When Rh2PtCu3 (Amm2, orthorhombic) (+6.75% shear strain between [100] and [010]) is calculated with hybrid DFT (HSE06), the density of states N(E) averaged over approximately E_F ± 0.2 eV is 0.691 states/eV per atom, the strain-induced change in total energy is 17.39 meV/atom and the shear stress is 6.298 GPa.
We ran PET-OMat-S+D3(BJ) (machine-learned potential) on Cu2ZnSiS4 (Pmn21) and found that its ΔE_f is -0.6 eV/atom.
We ran vdW-DF2 on Sc2Ni2Ga (Immm, orthorhombic) (on the lattice of Sc2Ni2Si) (remark: doubtful: the average over energy may be far from the value at the Fermi level itself, and can even change the other way) and found that its density of states N(E) averaged over approximately E_F ± 0.2 eV is 0.896 states/eV per atom.
When SrBiAsO6 (P312, trigonal) is calculated with DFT (PBEsol), the ΔE_f is -1.6 eV/atom.
When In3Te2S2 (C2/m, monoclinic) is calculated with DFT (r2SCAN), the ΔE_f is -0.5 eV/atom.
We ran SG4 on TlAlPAs (R3m, rhombohedral) and found that its bulk modulus K is 64 GPa.
We ran rev-vdW-DF2 on TaNbW2Mo8 (P-1, triclinic) (+2.4% biaxial strain in the (100) plane) and found that its density of states N(E) averaged over approximately E_F ± 0.4 eV is 0.533 states/eV per atom.
We ran PET-OMat-S (machine-learned potential) on Cu3N (P6322) (on the lattice of Ni3N) and found that its lowest optical phonon frequency at Γ (imaginary shown as negative) is 67.36 cm^-1.
When In2Ga2P3Sb (Cmm2, orthorhombic) is calculated with DFT (r2SCAN), the bulk modulus K is 67 GPa.
When Ga2TaNbO8 (P2, monoclinic) is calculated with DFT (PBEsol), the elastic Debye temperature θ_D is 523.1 K.
We ran vdW-DF3-opt1 on BaLaPd2Sb2 (P-3m1) and found that its ΔE_f is -1.1 eV/atom.
When MgCdTe2 (P-4m2) (+1.5% biaxial strain in the (001) plane) is calculated with DFT (PBEsol), the volume is 34 Å³ per atom.
We ran hybrid DFT (HSE06) on MgTe (Cm, monoclinic) and found that its computed energy gap is 3.3 eV. As measured, MgTe (F-43m) has a band gap of 3.5 eV (quoted in the Experimental column of Table 1).
When SrCu2Sn2 (C2/m, monoclinic) is calculated with DFT (r2SCAN), the shortest Sr–X distance (X in the first shell) is 3.186 angstrom and the maximum first-shell bond length around strontium is 3.876 angstrom.
When InAlGa2AsSb3 (Pm) is calculated with DFT (r2SCAN), the maximum phonon frequency at Γ (simulation cell) is 321.3 cm^-1 and the mixing energy relative to InAl3AsSb3 and InGa3AsSb3 in the Pm structure is 1.934 meV/atom.
When ZnCd2S2Se (P1, triclinic) is calculated with Stillinger-Weber (force field), the volume is 23 Å³ per atom.
When LuF3 (P-3m1) is calculated with PET-OMat-S (machine-learned potential), the E − E(Pm-3m) is 50.59 meV/atom.
We ran HLE16 on Al2ZrO5 (Cmcm) and found that its average electron effective mass is 3.62 m_0.
When GaAl4AsSb4 (R3m, rhombohedral) (-1.5% biaxial strain in the (0001) plane) is calculated with hybrid DFT (HSE06), the computed energy gap is 0.5 eV.
We ran hybrid DFT (HSE06) on In2SnTe4S (P1) and found that its average electron effective mass is 0.19 m_0.
When KLuSe2 (P-3m1, trigonal) (-1% biaxial strain in the (10-10) plane) is calculated with DFT (r2SCAN), the lowest optical phonon frequency at Γ (imaginary shown as negative) is 84.18 cm^-1, the ε_∞ (isotropic average) is 5.004 and the mean long-wavelength refractive index is 2.237.
When B5N3PAs (Imm2, orthorhombic) is calculated with GFN1-xTB (tight binding) (remark: doubtful), the directionally averaged hole effective mass (harmonic mean) is 0.432 m_0.
When TaAl (P2_13, cubic) is calculated with hybrid DFT (HSE06), the volume is 17 Å³ per atom.
We ran r2SCAN+D3(BJ) on CaSnO3 (R-3) and found that its ΔE_f is -2.6 eV/atom.